Within HISS, ScTiCu<sub>4</sub>GeAl [P4/mmm] is found to have a density of states within about 0.2 eV of the Fermi level of 0.276 states/eV per atom.
When unstrained AgCNS (Pnnm) is measured, the volume is 20.16 Å³/atom (diffraction). AgCNS [Pnnm] (-1.5% biaxial strain in the (001) plane) was studied in HSE06, where its volume equals 22 Å³ per atom.
Within HSE06@PBE, ZnBaAsF [P4/nmm] is found to have a theoretical band gap of 1.0 eV.
Experiment gives GaAs (P63mc) a highest zone-centre phonon of 267 cm⁻¹ (nanostructure, Raman scattering at room temperature). wurtzite GaAs [P63mc] (-1.5% biaxial strain in the (11-20) plane) was studied in PBEsol (remark: without LO-TO splitting), where its highest zone-center phonon equals 271 cm⁻¹.
Within HISS, AgNb [P4/nmm] is found to have a density of states within about 0.2 eV of the Fermi level of 0.586 states/eV per atom.
Al<sub>3</sub>PtRhRu [Amm2] (+3% biaxial strain in the (001) plane, other dimensions held) was studied in PBEsol, where its lowest optical phonon at the zone centre (negative if imaginary) equals 96.87 cm⁻¹.
Within WC, IrMn<sub>3</sub>Hf<sub>2</sub> [R-3m] (-3% biaxial strain in the (11-20) plane) (remark: not the ground state) is found to have a density of states within about 0.2 eV of the Fermi level of 0.897 states/eV per atom, a spin polarisation near the Fermi level of 17.87 % and a largest spin moment on one atom of 1.794 μB.
Within r²SCAN, CuVTa<sub>2</sub> [P4<sub>2</sub>/mmc] is found to have a formation energy of 0.1 eV per atom.
Within optPBE-vdW, Co<sub>4</sub>AgNb [F-43m] is found to have a lowest optical phonon at the zone centre (negative if imaginary) of 124.3 cm⁻¹.
Within HISS+SOC, W<sub>4</sub>S<sub>5</sub>Se<sub>3</sub> [P3m1] (at 0.5 GPa) is found to have a theoretical band gap of 0.7 eV.
MoTa<sub>3</sub>SiP<sub>3</sub> [Amm2] was studied in r²SCAN, where its density of states within about 0.2 eV of the Fermi level equals 0.234 states/eV per atom.
Al<sub>4</sub>Ni<sub>2</sub>IrRu [Pmm2] was studied in r²SCAN, where its theoretical band gap equals 0.0 eV.